We ran PBE on a 2D form of Zr₂PtSe₂S₄ and found that its harmonic average of the effective mass of holes over crystal directions is 0.459 m_0 and its E_mix (reference: Zr₃Se₂S₄ and Pt₃Se₂S₄ sheets of the same type) is 77.01 meV/atom.
We ran PBE on NbW₃ (space group Fm3̄m) and found that its mean density of states in a window of roughly ±0.4 eV centred on EF is 0.415 states/eV per atom, its modulus of rigidity (Hill average) is 118.9 GPa, its E_Hill is 311.1 GPa, its highest Gamma-point phonon wavenumber of the calculated cell is 239.8 cm⁻¹, its intraband plasma frequency ωp (isotropic average) is 7.170 eV and its direction-averaged ρλ is 8.641 10⁻¹⁶ Ω m².
We ran LDA on an In atom occupying a Ge lattice site (next to 3 Ge and 1 Sn) in ordered Sn₀.₂₅Ge₀.₇₅ (space group P6₃mc) (1 out of 24) and found that its substitutional energy is 0.30 eV.
We ran PBE on a (101̄0) slab of Li₅Bi (space group R32) (7.6 Å slab) and found that its mean nearest-neighbour (NN) spacing is 2.811 Å, its geometric slab thickness excluding atomic radii is 6.910 Å and its smallest interatomic separation is 2.563 Å.
When a (101̄0) slab of anti-NiAs-type niobium(III) nitride (7.6 Å slab) is calculated with LDA, the mean density of states in a window of roughly ±0.2 eV centred on EF is 0.471 states/eV per atom.
When a (112̄0) slab of ordered Cd₀.₅Hg₀.₅Se (space group P3m1) (8.7 Å slab) is calculated with PBEsol, the mean nearest-neighbour (NN) spacing is 2.592 Å, the geometric slab thickness excluding atomic radii is 6.890 Å and the smallest interatomic separation is 2.565 Å.
We ran PBE0 on a Ta atom occupying a Ti lattice site (site 1 of 2) in TiSiC₂ (space group P3m1) (1 out of 8) (remark: doubtful) and found that its net spin magnetic moment per cell is 0.500 μ_B and its maximum spin magnetic moment on a single atom is 0.059 μ_B.
When a 2D form of tungsten(IV) telluride is calculated with r2SCAN, the electron affinity is 3.74 eV.
We ran SevenNet-0+D3(BJ) (machine-learned potential) on ordered Ga₁.₅Al₀.₅O₃ (space group R3) and found that its average volume per atom is 9.6 Å3/atom.
We ran PBEsol on hcp Ag (space group P63/mmc) and found that its lattice parameter a is 2.849 Å, its c-axis length is 4.738 Å, its mass density is 10.76 g/cm^3, its mean nearest-neighbour (NN) spacing is 2.849 Å and its smallest interatomic separation is 2.849 Å. Experiment gives it a = 2.93, c = 4.79 Å (diffraction). Experiment gives Ag (phase not stated) a density of 10.5 g/cm³ (293 K, cubic).
When a (110) slab of δ-titanium(II) hydride (10.8 Å slab) is calculated with PBEsol, the E_vac − EF is 3.25 eV.
We ran PBEsol on a neutral V vacancy in Cu3VSe4 (space group P-43m) (32-atom cell, from the pure elements) and found that its formation energy E_f is 4.81 eV.
When a Si atom occupying an Al lattice site (site 1 of 2) in rhombohedral tetraaluminium tricarbide (1 out of 16) is calculated with r2SCAN, the lattice parameter a is 3.325 Å, the c-axis length is 24.76 Å, the average nearest-neighbor distance at the 4-coordinate dopant site is 1.914 Å and the change in average atomic volume is -1.235 %.
We ran PBE on Pt substituting for Co (site 1 of 2) in NbCo3 (space group P4/mmm) (under -2% of biaxial strain in the (001) plane, 8.33% Pt) and found that its mean density of states in a window of roughly ±0.4 eV centred on EF is 0.854 states/eV per atom, its spin polarisation near the Fermi level is -30.02 %, its net spin magnetic moment per cell is 4.863 μ_B and its maximum spin magnetic moment on a single atom is 0.605 μ_B.
When nickel ditelluride (space group Pa3̄) is calculated with PBEsol, the lattice parameter a is 6.310 Å. In experiments on NiTe2 (Pa-3), a = 6.374 Å (pyrite, synthesized under high pressure).
When GaAlO₃ (space group R3c) is calculated with PBEsol, the lattice parameter a is 4.883 Å, the c-axis length is 13.18 Å, the mass density is 5.297 g/cm^3, the mean nearest-neighbour (NN) spacing is 1.883 Å and the average nearest-neighbor distance around Ga (CN = 6) is 2.002 Å.
When HfSTe (space group P3m1) is calculated with vdW-DF-C09, the calculated band gap is 0.00 eV.
We ran r2SCAN+D4 on CaIn2Si2 (space group P4mm) and found that its mean density of states in a window of roughly ±0.4 eV centred on EF is 0.152 states/eV per atom.
When RuIr₃O₈ (space group Cmmm) is calculated with SevenNet-l3i5 (machine-learned potential), the modulus of rigidity (Hill average) is 76.86 GPa and the E_Hill is 209.6 GPa.
When Cd₃Hg₃S₃Te₂Se (space group P31m) is calculated with PET-OMAD-S+D3(BJ) (machine-learned potential), the formation energy is -0.31 eV/atom.
We ran r2SCAN on a (010) slab of ordered Mg₀.₂₅Zn₀.₇₅O (space group Cm) (8.1 Å slab) and found that its calculated Eg^dir is 2.176 eV. In the lab, Mg0.25Zn0.75O (alloy, P63mc) shows a band gap of 3.83 eV (film, optical absorption).
We ran HSE06 on a (001) film of Sc2InN3 (about 10 Å thick ({110} on the underlying cubic axes), with Y for the outermost Sc) and found that its electron affinity is 1.93 eV.
When Pb₂HfSnO₆ (space group Pmm2) is calculated with PBE, the average volume per atom is 14.4 Å3/atom.
When a (110) slab of CsCl-type ruthenium monosilicide (space group Pm3̄m) (4.1 Å slab) is calculated with PBEsol, the mean nearest-neighbour (NN) spacing is 2.464 Å, the geometric slab thickness excluding atomic radii is 2.006 Å and the smallest interatomic separation is 2.464 Å.